orthorhombic ordered W0.75Mo0.25Se2 (space group #44), (010) biaxial strain, ε = -2.25% by PBE+D3(BJ) => calculated bandgap 0.87 eV
orthorhombic La2CoO4 (space group #64), initial space group Cmc21 by PBEsol => cell volume per atom 12.9 Å³/atom [measured: volume = 13.50 Å³/atom (diffraction)]